First-principles data

layered lithium cobaltate, (11-20) facet, 8.4 Å thick film / RPBE / surface energy per unit area: 1.93 J m⁻²
calcium difluoride (Pmc2₁) / PBE / theoretical E_g^dir: 6.641 eV [experimental value: CaF2 (Fm-3m): smallest direct gap = 12.1 eV (far-UV reflectance)]